Calculated properties

1. Nd5BiTe4 (Immm): r²SCAN+rVV10 density 7.41 g/cm³, formation energy ΔEcp relative to the most competing phases 2 meV atom⁻¹, N(EF) 0.52 per eV per atom
2. hexagonal Al5Ba (P6/mmm, #191): PBEsol magnetic moment per atom 0.00 μB per atom
3. monoclinic AsBeZr2(10-1) surface (P21/m, #11), slab: large: RPBE RPBE-calculated oxygen adsorption energy ΔE_O* -2.054 eV
4. cubic Hf3Y(111) surface (Pm-3m, #221): r2SCAN surface energy per unit area 1.33 J m⁻²
5. trigonal Al2ErSi2 (P-3m1, #164): r2SCAN shear modulus μ 47 GPa, Young's modulus of elasticity 120 GPa
6. orthorhombic S2Sc3Si (Cmcm, #63): r2SCAN incompressibility 105 GPa
7. orthorhombic NbO6SbTi (Pna21, #33): HSE06 calculated E_gap 3.16 eV
8. triclinic Ag7Cd4MnS16Si4 (P1, #1): r²SCANh density 4.39 g/cm³, formation energy ΔEcp relative to the most competing phases 62 meV atom⁻¹
9. tetragonal HfN5Sc4 (I4/mmm, #139), neutral point defect V_N, N-rich: r2SCAN defect formation energy 4.39 eV
10. monoclinic Ag2S3Si (P21/c, #14): the study of doping limits (r²SCAN+rVV10, against HSE06's band edges) n-type doping limit below the conduction band minimum 1.05 eV, p-type pinning level E_pin − E_VBM 0.32 eV, max(n-type doping limit below CBM, p-type doping limit above VBM) 1.05 eV
11. CGaTa2 MAX phase (P63/mmc, #194): r2SCAN formation energy from the elements -0.58 eV per atom
12. orthorhombic MoN2Y (Pnma, #62), neutral point defect V_N: r2SCAN change in total cell magnetization due to one vacancy 0.00 μB
13. BaNd2NiO5 (Immm), (010) surface: r2SCAN (remark: 4f levels left out) E_vac − E_VBM 4.91 eV
14. Sr2PdTl3 (Cm), (001) surface: r2SCAN surface energy per unit area 0.55 J m⁻²
15. HgReO4 (P21/c): an optimally tuned hybrid (PBE-based) tuned short-range Fock exchange fraction α 43.2 %, Wannier spread Ω of the orbital used for tuning 2.45 Å²
16. triclinic Ga11Se30Ti(010) surface (P1, #1): r²SCAN+rVV10 surface energy per unit area 0.15 J m⁻²
17. orthorhombic Cu2GeS2Te (Imm2, #44): HSE06 with spin-orbit coupling where it matters, at 300 K valence-band DOS effective mass md* from HSE06 0.57 m_0
18. rhombohedral ordered SnTe0.875S0.125 (R3m, #160): r²SCAN+rVV10 calculated E_gap 0.00 eV
19. InGaTe (P21/m): rev-vdW-DF2 calculated E_gap 0.00 eV
20. Ag3Sn2Si3P6 (I-43m): r2SCAN mean atomic volume 20.1 Å^3/atom; vs measured: volume = 19.60 Å³/atom (diffraction)
21. rhombohedral AlPSZn (R3m, #160), point defect Ge_P: the study of a defect (r²SCAN, against HSE06's band edges, with one trapped carrier's self-interaction removed) ΔEf of the defect at midgap under optimal growth conditions for its formation 1.19 eV
22. orthorhombic IMnO2Sr (Cmcm, #63): r²SCAN+U maximum local magnetic moment 3.24 μB, μ_0M_s 0.00 T, energy by which FM order is favored over the best competing order -41 meV per magnetic atom
23. tetragonal AgCu2S4Sb(112) surface (I-42m, #121): r2SCAN surface energy per unit area 0.35 J m⁻²
24. monoclinic Cu3S8Ta2Tl3(40-1) surface (C2, #5): r2SCAN surface energy per unit area 0.21 J m⁻²